Simulation summary

- Bi2PoTe2 (space group C2/m): r2SCAN+rVV10 volume 35.6 Å³ per atom
- Zn2Sc2O5 (space group Pca21): r2SCAN volume 11.5 Å³ per atom
- FeV2O5 (space group P-1): r2SCAN+U volume 12.2 Å³ per atom
- Sr2Ga2Te5 (space group Pna21): r2SCAN volume 35.1 Å³ per atom
- GaZr2MoN5 (space group P1), nonmagnetic calculation: r2SCAN volume 12.3 Å³ per atom
- Mg3Cd2O5 (space group P21/m): r2SCAN volume 11.0 Å³ per atom
- Ti5Mn3C (space group P4/mmm): r2SCAN volume 13.5 Å³ per atom
- MnIr4AlB2 (space group R-3m): r2SCAN volume 12.3 Å³ per atom
- BaSr2Fe4Ru2Ge6 (space group I4/mmm): r2SCAN volume 20.0 Å³ per atom
- AgCu2PO4 (space group P2/c): r2SCAN+rVV10 volume 12.7 Å³ per atom
- Zr2Re2OsZn (space group Cmcm): r2SCAN volume 16.9 Å³ per atom
- ZnMo4O8 (space group C2): r2SCAN+U volume 13.0 Å³ per atom
- MgZn2Be2Te5 (space group P1): r2SCAN+rVV10 volume 26.6 Å³ per atom
- K4LiTi5F20 (space group Cmmm): r2SCAN+U volume 12.9 Å³ per atom
- FeTa3N6 (space group Amm2): r2SCAN volume 11.5 Å³ per atom
- cubic Sc3In: r2SCAN volume 23.2 Å³ per atom [expt.: Sc3In (P63/mmc): volume 23.13 Å³/atom (diffraction)]